| Crystal | Space group | Case | Functional | Remark | Result | experiment |
|---|---|---|---|---|---|---|
| C2HI5 | Pnma | at 1.5 GPa | r²SCAN+D3(BJ) | - | mean electron effective mass 0.56 electron masses | - |
| Zr2PdAu3 | P4mm | - | r2SCAN | - | lattice constant a 3.552 Å; lattice constant c 8.715 Å; density 13.29 g/cm³; mean distance to the nearest neighbour 2.867 Å | - |
| CsHgScCl6 | P312 | - | PET-OMat-S (machine-learned potential) | - | bulk modulus 14 GPa | - |
| B2 HfRu | - | - | BLYP | - | density of states within about 0.2 eV of the Fermi level 0.277 states/eV per atom; mean Fermi velocity 6.081 10⁵ m/s | - |
| TaNbCo3Ni3 | Amm2 | - | PET-OMat-S (machine-learned potential) | - | shear modulus (Hill average) 99.56 GPa; Young's modulus (Hill average) 260.1 GPa; Poisson's ratio (Hill average) 0.306; longitudinal speed of sound in a polycrystal 5.767 km/s; transverse speed of sound in a polycrystal 3.048 km/s; elastic Debye temperature 441.4 K | - |
| MgGaF5 | C2/c | (100) plane strained biaxially by -2.4% | GW (G₀W₀@HSE06) | - | calculated band gap 10.80 eV | - |
| LaAlF6 | Fm-3m | ε_[110] = -1%, uniaxial | EV93 | doubtful | hole mass (harmonic mean over directions) 5.821 m_e | - |
| CuGaSeTe | R3m | - | HSE06 | - | calculated band gap 0.00 eV | CuGaSeTe (I-42d): band gap = 1.4 eV (film, optical transmittance and reflectance) |